Simulation summary

formula	symmetry	system	method	remark	result	measured
Ni₆Ge₂P	P6̄2m, no. 189	(0001) plane strained biaxially by +1%	DFT (r2SCAN)	-	computed electronic band gap 0.00 eV	-
CuAgCl₂	R3m, no. 160	at a pressure of 1.5 GPa	DFT-PBEsol	-	cell volume per atom 20.9 Å^3/atom	-
NbTiN₂	P2/m, no. 10	(001) plane strained biaxially by +0.8%	DFT-PBEsol	-	electronic DOS in a window of about ±0.4 eV centered on the Fermi energy 0.421 states/eV per atom	-
PdPtFe₂	Cmmm, no. 65	-	LDA (VWN)	-	electronic DOS in a window of about ±0.2 eV centered on the Fermi energy 0.678 states/eV per atom; average band velocity magnitude at E_F 4.182 10⁵ m/s; spin polarization near the Fermi level -42.67 %; largest atomic spin magnetic moment 2.839 μ_B	-
Mo4S5Se3	P3m1	-1.2% biaxial strain in the (0001) plane	PET-OMat-S+D3(BJ) (machine-learned potential)	-	E(ε) − E(0) 4.066 meV atom⁻¹; mean biaxial stress (tension positive) -3.021 GPa	-
HfZr₂S₆	I4/mmm, no. 139	at a pressure of 6 GPa	DFT-PBEsol	-	electronic DOS in a window of about ±0.2 eV centered on the Fermi energy 0.207 states/eV per atom	-
LuAlO3	R3c	-	DFT (r2SCAN)	-	m_e* 0.40 m_e	-
SnHfS₄	Cmmm, no. 65	-	RPBE+SOC	-	electronic DOS in a window of about ±0.2 eV centered on the Fermi energy 0.066 states/eV per atom	-
AgCs₃O	P6₃/mmc, no. 194	(101̄0) plane strained biaxially by -2%	HSE06@PBE	-	computed smallest direct gap 2.576 eV	-
TiCu	P-6m2	-1.6% biaxial strain in the (0001) plane	EAM (force field)	doubtful: it relaxed to a cell whose proportions differ from the given one's by over 8%	cell volume per atom 14.7 Å^3/atom	unstrained TiCu (P4/mmm): volume 14.08 Å³/atom (diffraction)
NiAs-type nickel(II) telluride	P6₃/mmc, no. 194	-	DFT-PBEsol	-	density 8.738 g/cm³; mean nearest-neighbour distance 2.612 angstrom; length of lattice vector a 3.974 angstrom; lattice parameter c 5.178 angstrom; avg. NN distance at the Ni site (8 neighbors) 2.623 angstrom	density 8.47 g/cm³ (imgreite, calculated from X-ray cell), a = 3.96, c = 5.38 Å (imgreite, synthetic)
MoTaN₂	P3̄m1, no. 164	-	PET-OMAD-S (machine-learned potential)	-	ΔH_f -0.86 eV/atom	-